Cs2TiF6 (P-3m1) was studied in LDA, where its density equals 4.761 g cm⁻³, its mean nearest-neighbour distance equals 2.117 Å, its lattice constant a equals 6.019 Å, its length of lattice vector c equals 4.753 Å and its mean bond length between the Ti site and its 6 nearest neighbours equals 1.865 Å. Experiment gives it a density of 4.1 g/cm³ and a = 6.213, c = 5.004 Å (295 K, diffraction).
Within HSEsol, a free-standing 2D crystal of In4TeS3 (isotropic in-plane strain of +2%) (remark: doubtful) is found to have an electron affinity χ of 3.7 eV.
Within GGA-PBE, zirconium niobium titanium silicide (ZrNb2TiSi4) (Pmm2, no. 25) (P = 2.5 GPa) is found to have an electronic DOS in a window of about ±0.2 eV centered on the Fermi energy of 0.548 states/eV per atom.
AgCl (F-43m) was studied in HSE06@PBE, where its theoretical direct gap E_g,dir equals 2.734 eV. Experiment gives AgCl (Fm-3m) a smallest direct gap of 5.15 eV.
sodium arsenide (Na3As) (Fm-3m, no. 225) (ε_[110] = -1.5%, uniaxial) was studied in GGA-PBEsol, where its volume per atom equals 22 Å3/atom. When unstrained Na3As (P63/mmc) is measured, the volume is 25.17 Å³/atom (diffraction).
A free-standing 2D crystal of GePH6F was studied in r²SCAN (remark: doubtful), where its theoretical direct gap E_g,dir equals 5.101 eV.
Within SCAN, WMoN2 (P-6m2) is found to have an electronic DOS in a window of about ±0.4 eV centered on the Fermi energy of 0.435 states/eV per atom.
CoCu3 intermetallic (Pmmm, no. 47) ((001) plane strained biaxially by +3%, remaining dimensions unchanged) was studied in MEAM (force field), where its strain energy equals 22.15 meV per atom and its avg. in-plane stress (+ = tension) equals 9.253 GPa.
Within GGA-PBE, TiSiO4 (P-3m1, no. 164) is found to have an average electron effective mass of 1.27 m0.
tin platinum selenide (Sn3PtSe8) (P-3m1, no. 164) was studied in rVV10, where its wavenumber of the lowest-lying optical phonon at the Brillouin zone centre (negative if imaginary) equals 16.23 cm⁻¹.
cesium oxide (Cs2O) (R-3m, no. 166) ([0001]–[1-100] shear strain: +4.5%) was studied in revPBE+D3(BJ), where its average electron effective mass equals 0.37 m0.
Within SCAN, TaTiN2 (Imm2) is found to have an electronic DOS in a window of about ±0.2 eV centered on the Fermi energy of 0.658 states/eV per atom and a mean Fermi velocity ⟨v_F⟩ of 2.496 10⁵ m/s.
Within PW91, Mg4CuO5 (I4/mmm) is found to have a theoretical bandgap of 0.0 eV.
magnesium zinc oxide (MgZnO2) (P3m1, no. 156) (ε_biax = -2% in the (10-10) plane) was studied in rigid-ion Morse (force field), where its strain energy equals 3.770 meV per atom and its avg. in-plane stress (+ = tension) equals -2.491 GPa.
Within GGA-PBEsol, yttrium scandium indium nitride (YScInN3) (C2/m, no. 12) is found to have a m_h* (harmonic average over directions) of 0.569 m0.
Within GGA-PBEsol, zirconium cobalt bismuth antimonide (Zr2Co2BiSb) (R3m, no. 160) is found to have a volume per atom of 19 Å3/atom.